formula; space group; system; method; remark; maximum zone-center phonon frequency (no LO-TO splitting) [1/cm]; expt.
Ni₅Mn; Cmmm; -; r2SCAN; without LO-TO splitting; 289; -
L12 MnNi3; Pm-3m; -1.6% biaxial strain in the (001) plane; HSE12s; without LO-TO splitting; 282; -
tetragonal IrV; -; -; PBEsol; without LO-TO splitting; 246; -
Co₂GeS₄; I4̄2m; keeping the Mn₂GeS₄ lattice; PBEsol; without LO-TO splitting; 339; -
BiSeBr; P63mc; -; PET-MAD-S 1.6+D3(BJ) (machine-learned potential); without LO-TO splitting; 189; BiSeBr (Pnma): highest zone-centre phonon = 180 cm⁻¹ (film, Raman)
lutetium stannate; C2/m; -; HISS; without LO-TO splitting; 946; -
ordered Cs₀.₂₅K₀.₇₅H; I4/mmm; biaxially strained by +1.6% in the (001) plane; PBEsol; without LO-TO splitting; 697; -
gallium(II) telluride; R3̄m; -; r2SCAN+D3(BJ); without LO-TO splitting; 290; GaTe (C2/m): highest zone-centre phonon = 284 cm⁻¹ (Raman scattering)
2H-tin(IV) sulfide; -; biaxially strained by -1.5% in the (0001) plane; rev-vdW-DF2; without LO-TO splitting; 339; unstrained SnS2 (P-3m1): highest zone-centre phonon = 339 cm⁻¹ (single crystal, room-temperature far-infrared reflectivity)
Zn₃PbTe₄; P4̄3m; -; MACE-MPA-0 (machine-learned potential); without LO-TO splitting; 137; -
ordered KAuSe₀.₅Te₀.₂₅S₀.₂₅; Imm2; -; HSE06; without LO-TO splitting; 326; -
LaCd₂S₃; P3̄m1; -; PBEsol; without LO-TO splitting; 261; -
AlAuF₆; R3̄; keeping the CuAlF₆ lattice; r2SCAN; "doubtful: the cells may be in different spin or electronic states, so their differences needn't come from the stated change; without LO-TO splitting"; 621; -
Nb₄SiC₂P; P6̄m2; -; PBEsol; without LO-TO splitting; 622; -
GaNaAs; C2/m; P = 6 GPa; HSE12; without LO-TO splitting; 296; -
ordered GaAs₀.₄Sb₀.₆; Imm2; -; PET-OMat-S (machine-learned potential); without LO-TO splitting; 240; -
Y₂CaS₃O; Cm; -; HSE06; without LO-TO splitting; 407; -
β-bismuth tetratitanate; -; biaxially strained by -1% in the (001) plane; r2SCAN; without LO-TO splitting; 902; -
VTaCu₆Se₈; P4̄m2; -; r2SCAN; without LO-TO splitting; 353; -
Ga₂BAs₂Sb; Imm2; -; PBEsol; without LO-TO splitting; 597; -
calcium disulfide; Immm; -; N12; without LO-TO splitting; 493; -
In₂CuAsSe₂; I4̄m2; -; WC; without LO-TO splitting; 222; -
Pb₂FeKO₆; R3; -; PBEsol; "not the ground state; without LO-TO splitting"; 595; -
GaScIn2N4; Cmmm; -; PBEsol; without LO-TO splitting; 620; -